Computed values

compound	symmetry	system	theory	remark	result	experiment
Ga2AlP3	I-4m2	-	PET-OMAD-S (machine-learned potential)	without LO-TO splitting	maximum zone-center phonon frequency (no LO-TO splitting) 437 1/cm	-
rocksalt CsF	Fm-3m	(001) biaxial strain, ε = -1%	PET-OMAD-S (machine-learned potential)	-	average volume per atom 26 A^3/atom	unstrained CsF (Fm-3m): volume = 27.11 Å³/atom (diffraction)